Ga2TeSe (space group Cm), sheet, 4 layers / PBE+D3(BJ) / cleavage energy 0.35 J/m²
NaLiLa2Ti4O12 (space group I4/mmm) / vdW-DF2 (remark: doubtful) / hole mass (harmonic mean over directions) 1.271 m_e
Cu1 Rh2 S4 (space group I4<sub>1</sub>/amd) / DFT-PBE (remark: doubtful) / density of states within about 0.4 eV of the Fermi level 0.481 states/eV per atom
ordered Sn<sub>0.25</sub>Si<sub>0.75</sub>O<sub>2</sub> (space group P2) / PBE+D3 / hole mass (harmonic mean over directions) 1.318 m_e
Ca1 Si1 Sr1 (010) surface (space group Pnma), 9.8 Å film / DFT-PBE (remark: doubtful: it includes the strain energy of another functional's geometry) / surface energy 0.73 J/m²
Ge1 Hf5 N8 (space group R-3m) / PET-OMat-S+D3(BJ) (machine-learned potential) / transverse speed of sound in a polycrystal 2.724 km/s / elastic Debye temperature 390.7 K
vacancy-ordered double perovskite cesium hexachloroplatinate / DFT-PBEsol / volume 29.5 Å³ per atom; vs expt.: volume 29.41 Å³/atom (diffraction)
graphite (C) (space group P6<sub>3</sub>/mmc), atomically thin sheet, 3 layers / DFT (LDA) / cleavage energy 0.14 J/m²
Cu3 Ni3 Sb2 (space group P-4m2), point defect Ge<sub>Sb</sub> (next to 8 Cu and 4 Ni), 1 in 8 / DFT-PBEsol / density of states within about 0.4 eV of the Fermi level 0.532 states/eV per atom
Hf1 S1 Se1 (space group P2<sub>1</sub>/m) / PBE+rVV10L / electron effective mass 0.74 electron masses
2H beta-GaSe, atomically thin sheet, 1 layer / MACE-MPA-0+D3(BJ) (machine-learned potential) / cleavage energy 0.33 J/m²
dhcp Co / DFT (LDA) / magnetic moment 1.56 μB per atom; vs expt.: Co (β, Fm-3m): saturation moment per atom 1.751 μB
O12 Si3 Ti1 Zr2 (space group P2) / DFT-PBEsol / electron effective mass 2.18 electron masses
Nb1 Ni3 (space group Pmmn), point defect Fe<sub>Nb</sub>, 1 in 8 / optB88-vdW / density of states within about 0.4 eV of the Fermi level 0.717 states/eV per atom / spin polarisation near the Fermi level -4.21 % / net spin moment of the cell 3.4 μB / largest spin moment on one atom 2.697 μB
Ag1 Cu1 S1 (010) surface (space group Cmcm), 10.3 Å film / DFT-PBE / ionization energy 4.81 eV
ordered W<sub>0.5</sub>Mo<sub>0.5</sub>N (11-20) surface (space group P3m1), 7.3 Å film / DFT-PBE / density of states within about 0.2 eV of the Fermi level 0.469 states/eV per atom
Ga1 P1 (space group R-3m) / DFT-PBE / lattice constant a 3.883 Å / lattice constant c 19.30 Å / density 3.982 g/cm³ / mean distance to the nearest neighbour 2.310 Å / shortest distance between two atoms 2.216 Å; vs expt.: Ga1 P1 (cubic, F-43m): density 4.138 g/cm³ (300 K)
PbCdTe2 (space group R-3m), neutral Pb-on-Te antisite, 28-atom cell, from the pure elements / PET-OMat-S (machine-learned potential) / formation energy 1.55 eV
MnP-type NiSi (001) surface, 13.8 Å film / DFT-PBE (remark: doubtful: it includes the strain energy of another functional's geometry) / surface energy 1.92 J/m²
Ge2 Pd1 Pt1 (100) surface (space group Pmn2<sub>1</sub>), 9.1 Å film / PW91 (remark: doubtful: it includes the strain energy of another functional's geometry) / surface energy 1.15 J/m²
C3 Ta1 W2 (11-20) surface (space group P-6m2), 5.9 Å film / DFT-r2SCAN (remark: doubtful: it includes the strain energy of another functional's geometry) / surface energy 3.57 J/m²
As7 Ga7 In1 Se1 (space group P1), middle pair / DFT (LDA) (remark: doubtful: it includes the strain energy of another functional's geometry) / interaction energy of the pair (negative for attraction) 0.169 eV
Al1 Ga4 In1 P6 (space group P3m1), neutral point defect V<sub>Ga</sub> (site 2 of 4), 36-atom cell / DFT-r2SCAN / mean outward shift of the defect site's first shell of neighbours -0.062 Å / largest shift of a host atom 0.106 Å
As2 Sn1 Zn1 (space group P-4m2), point defect In<sub>Zn</sub>, 1 in 8 / DFT-PBE / theoretical gap between filled and empty levels 0.000 eV
Mg2 S3 Sn1 (space group P-3m1), point defect Br<sub>S</sub> (next to 3 Mg and 3 Sn), 1 in 27 / DFT-r2SCAN / largest spin moment on one atom 0.071 μB
CoNiB (space group Ima2) / DFT-r2SCAN / density of states within about 0.4 eV of the Fermi level 0.718 states/eV per atom / spin polarisation near the Fermi level -53.11 % / largest spin moment on one atom 1.265 μB
1T-PtSe<sub>2</sub> (space group P-3m1), atomically thin sheet, 1 layer / PET-OMat-S (machine-learned potential) (remark: doubtful: it includes the strain energy of another functional's geometry) / formation energy -0.39 eV per atom
zinc-blende CdSe (110) surface (space group F-43m), 17.2 Å film / DFT-PBEsol / electron affinity 4.69 eV; vs expt.: CdSe (P63mc): electron affinity 4.95 eV (approximate value)
Al3 In2 N8 Y3 (space group Cm) / PET-OMAD-S (machine-learned potential) / bulk modulus 162 GPa
HfC (space group P63/mmc), neutral C vacancy, 32-atom cell / DFT-PBE / mean outward shift of the defect site's first shell of neighbours 0.045 Å / largest shift of a host atom 0.096 Å
layered hexagonal AlN (10-10) surface (space group P6<sub>3</sub>/mmc), 11.5 Å film / PBE+D3 / electron affinity 2.90 eV; vs expt.: AlN (P63mc): electron affinity 1.9 eV
Sb4Se3Te3 (space group Cm), sheet, 2 layers / SevenNet-0+D3(BJ) (machine-learned potential) / cleavage energy 0.49 J/m²